With WC, we obtain for 2H-CuAlO2 (P63/mmc) (at 12 GPa) a volume of 9.4 Å³/atom. As measured, CuAlO2 (P63/mmc) at ambient pressure has a volume of 9.99 Å³/atom (diffraction).
Calculations on Ag2CdPbTe4 (I-42m) with hybrid DFT (HSE06) yield a density of states within about 0.2 eV of the Fermi level of 0.040 states/eV per atom.